formula	space group	system	functional	remark	result	measured
chalcopyrite AgGaSe2 (110)	I-42d	4.2 Å thick film	DFT (PBEsol)	-	calculated bandgap energy 2.2 eV	bulk AgGaSe2 (I-42d): band gap = 1.7 eV (optical absorption edge)
chalcopyrite CuInS2 (110)	I-42d	5.9 Å thick film	DFT (PBE)	-	mean distance to the closest neighbouring atom 2.303 Å; film thickness (nucleus to nucleus) 4.286 Å; min. internuclear distance 2.224 Å	-
Al2GaInP4	Pm	-	r2SCAN meta-GGA	-	transverse wave speed cT in a polycrystalline solid 3.657 km s⁻¹; Debye temperature (elastic) 434.2 K	-
PdAs2	-	(001) film, about 9 Å thick, with Sb for the outermost As	DFT (PBEsol)	-	electronic density of states near the Fermi level (within about 0.2 eV) 0.391 states/eV per atom	-
Al2AsSb	Pmn21	-	PBE+D4	-	heat of formation -0.2 eV/atom	-
LaNi2B2C	I4/mmm	-	DFT (PBEsol)	-	lattice parameter a 3.750 Å; lattice constant c 9.708 Å; D_calc 7.052 g/cc; mean distance to the closest neighbouring atom 1.887 Å; min. internuclear distance 1.493 Å	a = 3.793 Å (298 K)
SrCaW2O8	I-4	-	DFT (PBE)	-	lattice parameter a 5.411 Å; lattice constant c 11.83 Å	-
BiP3Sb4Sr4	I4mm	-	r2SCAN meta-GGA	-	heat of formation -0.7 eV/atom	-
AlIn2NSb2 (11-20)	P3m1	4.1 Å thick film	DFT (PBEsol)	-	electron affinity χ 3.7 eV	-
rock-salt InN	Fm-3m	-	r2SCAN meta-GGA	-	electronic density of states near the Fermi level (within about 0.4 eV) 0.013 states/eV per atom	-
CdGeO6SnZn	R3	neutral germanium vacancy (V_Ge), 40-atom supercell, elemental reference states	DFT-LDA	doubtful: it includes the strain energy of another functional's geometry	defect formation energy 10.0 eV	-
Al2Ga3InN6	Cm	carbon atom occupying a nitrogen lattice site (C_N) (next to 3 Al and 1 Ga), site fraction 1/18	DFT (PBE)	-	calculated maximum bandgap in the neighbourhood of the Fermi energy 1.265 eV; calculated ε(lowest unoccupied) − ε(highest occupied) 0.000 eV	-
CoNiSi4	R-3m	(11-20) surface, 5.7 Å film	MACE-MPA-0 (machine-learned potential)	-	surface formation energy 1.4 J/m²	-
skutterudite LaOs4P12	-	arsenic atom occupying a phosphorus lattice site (As_P), site fraction 1/24	DFT (PBEsol)	-	lattice parameter a 8.092 Å; average bond length at the dopant site (4 nearest neighbors) 2.411 Å; atomic volume change ΔΩ/Ω0 0.752 %	-
Hf2MoO10W	Pm	-	DFT (PBEsol)	doubtful: the cell and its end members may not have kept one structure	ΔH_mix relative to HfWO5 (Pmc21) and HfMoO5 (Pmc21) 0.556 meV atom⁻¹	-
CdZnSe2	R3m	-	DFT-LDA	-	lattice parameter a 4.082 Å; lattice constant c 20.21 Å; D_calc 5.735 g/cc; mean distance to the closest neighbouring atom 2.461 Å; min. internuclear distance 2.405 Å	-